First-principles data

compound & space group & system & method & remark & result & experiment \\
\hline
orthorhombic ordered Cd₀.₅Zn₀.₅Te & Pmn2₁, no. 31 & - & PBE & doubtful & static εr 12.3 & - \\
tetragonal YAgOS & I-4m2, no. 119 & - & PBE & - & average volume per atom 18.3 Å³ per atom & - \\
Hf2MoWSi8 & C222 & - & PW91 & - & mean density of states in a window of roughly ±0.4 eV centred on EF 0.298 states/eV per atom & - \\
Cu2PdSn & P21/m & +1% biaxial strain in the (001) plane & r2SCAN & - & mean density of states in a window of roughly ±0.2 eV centred on EF 0.337 states/eV per atom; E_strain 1.408 meV/atom; average in-plane stress (tensile positive) 1.632 GPa & - \\
tetragonal intermetallic MnFePd₆ & P4/mmm, no. 123 & - & PET-OMat-S (machine-learned potential) & - & ΔEf -0.19 eV/atom & - \\
hexagonal BaBr₂ & P-62m, no. 189 & - & r2SCAN+D3(BJ) & - & average volume per atom 33.9 Å³ per atom & BaBr2 (Pnma): volume 33.90 Å³/atom (diffraction) \\
MnFeTe2 & - & sheet, +2% uniaxial strain in its plane, at right angles to a shortest lattice vector & PBE & - & WF 4.31 eV & - \\
half-Heusler ZrNiSn & F-43m & +2% biaxial strain in the (001) plane & LDA & - & frequency of the lowest Γ-point optical mode (negative values denote imaginary frequencies) 186.3 cm⁻¹ & - \\
WSeTe & - & sheet & HSE06 & - & valence band maximum below the vacuum level 5.14 eV & - \\
cubic intermetallic TiCoAl₂ & Fm-3m, no. 225 & - & PW91 & - & net magnetization 0.34 μB/atom & - \\
tetragonal TiSiC₂ & P-4m2, no. 115 & - & LDA & without LO-TO splitting & top zone-centre optical mode 775 cm⁻¹ & - \\
BiSbSe₃ & - & two-dimensional structure, +4.8% biaxial strain in its plane & PBEsol & - & mean nearest-neighbour (NN) spacing 2.890 Å; thickness d from the bottommost to the topmost atom 6.561 Å; shortest Bi–neighbor distance in the first coordination shell 2.876 Å; distance from bismuth to the furthest atom in its first coordination sphere 3.085 Å & - \\
CuSe & P42/mmc & - & r2SCAN & - & theoretical energy gap 0.00 eV & - \\
Zn2SnGeO6 & R3 & +1% biaxial strain in the (0001) plane & rigid-ion Morse (force field) & - & average volume per atom 10.6 Å³ per atom & - \\
CoNi2Cu & P2/m & - & PBEsol & - & mean density of states in a window of roughly ±0.2 eV centred on EF 1.322 states/eV per atom; mean magnitude of the group velocity on the Fermi surface 2.349 10⁵ m/s; spin polarization near the Fermi level -71.95 %; largest single-site spin moment (m_max) 1.621 μ_B; unscreened plasma energy averaged over polarisation directions 6.027 eV; direction-averaged ρλ 5.859 10⁻¹⁶ Ω m² & - \\
tetragonal intermetallic MnFePtPd & P4mm, no. 99 & on the lattice of MnFePtNi & PBEsol & - & mean density of states in a window of roughly ±0.4 eV centred on EF 0.974 states/eV per atom; largest single-site spin moment (m_max) 3.376 μ_B & - \\
cubic diamond (C) & - & +2% biaxial strain in the (001) plane & LDA & - & frequency of the lowest Γ-point optical mode (negative values denote imaginary frequencies) 1285 cm⁻¹ & - \\
delafossite-type CuTaN₂ & - & - & r2SCAN & doubtful & average electron effective mass 0.35 m_e & - \\
Sr2NbSnO6 & P4/mmm & - & MACE-MPA-0 (machine-learned potential) & - & ΔEf -2.61 eV/atom & - \\
cubic intermetallic CoFe & Pm-3m, no. 221 & +3% uniaxial strain along [111] & PBEsol & - & a 2.813 Å; theoretical density 8.566 g/cc; mean nearest-neighbour (NN) spacing 2.417 Å; shortest Co–neighbor distance in the first coordination shell 2.417 Å; distance from cobalt to the furthest atom in its first coordination sphere 2.495 Å; average transverse strain -0.655 % & unstrained CoFe (wairauite, Pm-3m): density 8.2 g/cm³; unstrained CoFe (CsCl type (B2), Pm-3m): a = 2.855 Å \\
orthorhombic calcium aluminum hafnium oxide CaAl₂HfO₆ & Imm2, no. 44 & at 9 GPa & WC & - & theoretical energy gap 4.10 eV & - \\
hexagonal tin sulfide SnS₂ & P6₃/mmc, no. 194 & - & PBE+D3(BJ) & - & relative energy vs. the P63mc polymorph 274.9 meV/atom & - \\
monoclinic ordered Zr₀.₅Ti₀.₅SnSe₄ & P2/m, no. 10 & - & MACE-MPA-0 (machine-learned potential) & doubtful: it includes the strain energy of another functional's geometry & ΔEf -0.72 eV/atom & - \\
monoclinic hafnium molybdenum titanium oxide HfMoTi₂O₈ & P2, no. 3 & - & PBE & - & average volume per atom 12.6 Å³ per atom & - \\